formula & space group & case & functional & result & experimental value \\
\hline
MgZnGa2Al2Te2Se6 & Cmm2, orthorhombic & - & the study of doping limits (r2SCAN+rVV10, against HSE06's band edges) & n-type doping limit below the conduction band minimum 0.66 eV; p-type doping limit relative to the valence band maximum 0.17 eV; lower of the two doping limits, each measured into the gap from its band edge 0.17 eV & - \\
Hf2NiGe2PS & P4/nmm, tetragonal & - & DFT-r2SCAN & formation enthalpy -0.97 eV atom⁻¹ & - \\
nickel copper silicide Ni2CuSi & I4/mmm, tetragonal & - & DFT-r2SCAN & ρ 8.09 g/cm^3; cohesive energy per atom 4.80 eV atom⁻¹; N(E_F) 0.542 per eV per atom & - \\
vanadium aluminum germanide V2Al5Ge & P4/mmm, tetragonal & - & DFT-r2SCAN & ρ 4.39 g/cm^3; cohesive energy per atom 4.16 eV atom⁻¹; N(E_F) 0.071 per eV per atom & - \\
rubidium titanium vanadium sulfide RbTiVS4 & Cm, monoclinic & - & DFT-r2SCAN & net spin moment 0.00 Bohr magnetons per atom & - \\
NaTl2CrF6 & Fm-3m & - & r2SCAN+U & modulus of rigidity 23 GPa; elastic modulus 60 GPa & - \\
lanthanum nickel silicide LaNi4Si & Cmmm, orthorhombic & - & DFT-r2SCAN & ρ 7.87 g/cm^3; ΔE vs. competing phases -15 meV per atom; cohesive energy per atom 5.04 eV atom⁻¹; N(E_F) 0.64 per eV per atom & - \\
cesium copper niobium oxide CsCu2NbO4 & I4/mcm, tetragonal & - & DFT-HSE06 & calculated min. direct gap 3.64 eV & - \\
HgGaSbTe & R3m, rhombohedral & - & r2SCAN+rVV10 & formation enthalpy -0.18 eV atom⁻¹ & - \\
Zr3SiC & Cmcm & (023) surface & DFT-r2SCAN & surface energy γ 2.15 J m⁻² & - \\
Ta2SiTe2Se2 & P21/c, monoclinic & - & DFT-HSE06 & calculated min. direct gap 0.73 eV; calculated electronic band gap E_g with SOC included 0.24 eV & - \\
Sn2TeS(100) slab & P21/m, monoclinic & - & r2SCAN+rVV10 & surface energy γ 0.23 J m⁻² & - \\
nickel ruthenium beryllium telluride Ni4RuBe4Te & P4/nmm, tetragonal & - & DFT-r2SCAN & ρ 7.02 g/cm^3; ΔE vs. competing phases 104 meV per atom; cohesive energy per atom 4.56 eV atom⁻¹; N(E_F) 0.51 per eV per atom & - \\
Os3Ga2Sb5 & I-43m & - & DFT-HSE06 & calculated min. direct gap 1.44 eV; calculated electronic band gap E_g with SOC included 0.60 eV & - \\
TaIr5Zn2 & I4/mmm & - & DFT-r2SCAN & average volume per atom 14.2 Å^3/atom & - \\
NaOH & P4/nmm, tetragonal & - & DFT-HSE06 & calculated min. direct gap 5.38 eV & - \\
Na2Li9Ti19WB48 & P6mm, hexagonal & - & DFT-r2SCAN & crystal elongation from the Wulff construction 1; flatness of the crystal's equilibrium form 11.85; proportion of the equilibrium particle surface occupied by the dominant facet type 85 %; Wulff-averaged surface energy 0.60 J m⁻²; equilibrium crystal shape (ECS) sphericity Ψ 0.41 & - \\
tantalum tungsten antimonide Ta14W2Sb & I4/mmm, tetragonal & - & r2SCAN+rVV10 & formation enthalpy -0.01 eV atom⁻¹ & - \\
CsDySeS & P63mc, hexagonal & - & r2SCAN+rVV10 & modulus of rigidity 27 GPa; elastic modulus 67 GPa & - \\
lead oxide PbO2 & P63mc, hexagonal & - & r2SCAN+rVV10 & average volume per atom 14.0 Å^3/atom & PbO2 (P42/mnm): volume 13.88 Å³/atom (diffraction) \\
Mg2In4SeS7 & Cm, monoclinic & - & r2SCAN+rVV10 & average volume per atom 22.4 Å^3/atom & - \\
potassium chromium telluride KCr2Te4 & R-3m, rhombohedral & - & r2SCAN+rVV10 & formation enthalpy -0.60 eV atom⁻¹ & - \\
intermetallic Au4In7Bi & P-43m, cubic & - & DFT-r2SCAN & ρ 10.19 g/cm^3; ΔE vs. competing phases 21 meV per atom; cohesive energy per atom 2.99 eV atom⁻¹; N(E_F) 0.29 per eV per atom & - \\
chromium boride Cr3B4 & Immm, orthorhombic & (121) face & DFT-r2SCAN & surface energy γ 2.55 J m⁻² & - \\